- Al3B2P3Sb2 (R3m), at 4 GPa: DFT-r2SCAN (remark: doubtful) density of states within about 0.2 eV of the Fermi level 0.105 states/eV per atom
- ZrTi2 (P6/mmm), +0.5% biaxial strain in the (0001) plane: DFT-PBEsol density of states within about 0.2 eV of the Fermi level 1.093 states/eV per atom, mean Fermi velocity 2.454 10⁵ m/s, energy relative to the unstrained cell 0.188 meV/atom, mean in-plane stress, positive in tension 1.116 GPa
- L10 GaTi, biaxial ε∥ = -2.4%, (001) plane: DFT-PBEsol density of states within about 0.2 eV of the Fermi level 0.720 states/eV per atom, mean Fermi velocity 4.132 10⁵ m/s, energy relative to the unstrained cell 12.17 meV/atom
- ReSSe, sheet: PBE+SOC density of states within about 0.2 eV of the Fermi level 0.618 states/eV per atom
- KLaRu2O6 (I-42m), +0.75% biaxial strain in the (001) plane: DFT-PBEsol density of states within about 0.2 eV of the Fermi level 0.775 states/eV per atom, spin polarisation near the Fermi level -15.66 %, largest spin moment on one atom 0.474 μB
- In2EuSi2 (P4mm): PW91 (remark: doubtful) density of states within about 0.2 eV of the Fermi level 0.131 states/eV per atom, spin polarisation near the Fermi level -5.23 %
- Tl2Cu2SSe3 (C2): PBE+D3(BJ) (remark: doubtful) density of states within about 0.2 eV of the Fermi level 0.077 states/eV per atom
- Fe3Mn (R-3m), biaxial ε∥ = +0.5%, (11-20) plane: DFT-PBEsol density of states within about 0.2 eV of the Fermi level 1.172 states/eV per atom, mean Fermi velocity 2.692 10⁵ m/s, spin polarisation near the Fermi level 50.84 %, largest spin moment on one atom 2.052 μB, energy relative to the unstrained cell 0.760 meV/atom, mean in-plane stress, positive in tension 2.230 GPa
- Mo2Ta2CN3 (P4/mmm), at p = 8 GPa: DFT-r2SCAN (remark: doubtful) density of states within about 0.2 eV of the Fermi level 0.566 states/eV per atom
- rock-salt TiC (Fm-3m): DFT-PBEsol density of states within about 0.2 eV of the Fermi level 0.150 states/eV per atom, shear modulus (Hill average) 188.9 GPa, Young's modulus (Hill average) 459.5 GPa, elastic constant C11 559.9 GPa, elastic constant C12 125.3 GPa, elastic constant C44 172.0 GPa; vs observed: shear modulus 182 GPa (isotropic average of measured elastic constants), Young's modulus 451 GPa (NaCl type, 298 K), C11 514.5 GPa, C12 113 GPa (cubic, single crystal, 298 K), C44 175 GPa (cubic, single crystal, 298 K)
- GaAgPtMg (F-43m), at p = 8 GPa: optB88-vdW density of states within about 0.2 eV of the Fermi level 0.309 states/eV per atom, mean Fermi velocity 10.43 10⁵ m/s
- AlPd (Pm-3m), lattice parameters set to NiAl values: DFT-r2SCAN density of states within about 0.2 eV of the Fermi level 0.266 states/eV per atom, mean Fermi velocity 11.46 10⁵ m/s
- Mo3W2Nb (C2/m), biaxial ε∥ = -0.8%, (010) plane: DFT-PBEsol density of states within about 0.2 eV of the Fermi level 0.463 states/eV per atom, energy relative to the unstrained cell 2.998 meV/atom, mean in-plane stress, positive in tension -3.744 GPa
- AgZr2 (I4/mmm): DFT-PBE density of states within about 0.2 eV of the Fermi level 0.628 states/eV per atom, mean Fermi velocity 4.152 10⁵ m/s
- MnCo7 (P4/mmm): DFT-PBEsol density of states within about 0.2 eV of the Fermi level 1.448 states/eV per atom, spin polarisation near the Fermi level -22.03 %, largest spin moment on one atom 1.713 μB
- TaHfCSi (R3m): DFT-PBEsol density of states within about 0.2 eV of the Fermi level 0.567 states/eV per atom, mean Fermi velocity 4.386 10⁵ m/s
- hexagonal NiSe (P63/mmc), -1% biaxial strain in the (0001) plane: DFT-PBEsol density of states within about 0.2 eV of the Fermi level 0.612 states/eV per atom, energy relative to the unstrained cell 2.077 meV/atom, mean in-plane stress, positive in tension -2.205 GPa
- ZnCu2MgO4 (Pmmm): DFT-r2SCAN density of states within about 0.2 eV of the Fermi level 0.347 states/eV per atom
- CuW (Pmma), lattice parameters set to WIr values: DFT-PBE density of states within about 0.2 eV of the Fermi level 0.662 states/eV per atom, mean Fermi velocity 4.355 10⁵ m/s
- TiGeSi (F222), uniaxial strain ∥ [001]: -3%: DFT-r2SCAN density of states within about 0.2 eV of the Fermi level 0.306 states/eV per atom
- K2NiF4-type VSr2O4: DFT (LDA) density of states within about 0.2 eV of the Fermi level 0.337 states/eV per atom, spin polarisation near the Fermi level 75.27 %, largest spin moment on one atom 0.552 μB
- GeSiCSn (Cm), uniaxial strain ∥ [001]: +1.5%: DFT-PBE density of states within about 0.2 eV of the Fermi level 0.285 states/eV per atom
- TaCaO3 (I4/mcm): DFT-PBE density of states within about 0.2 eV of the Fermi level 0.292 states/eV per atom
- SnCd3S4 (Cmmm): BLYP density of states within about 0.2 eV of the Fermi level 0.135 states/eV per atom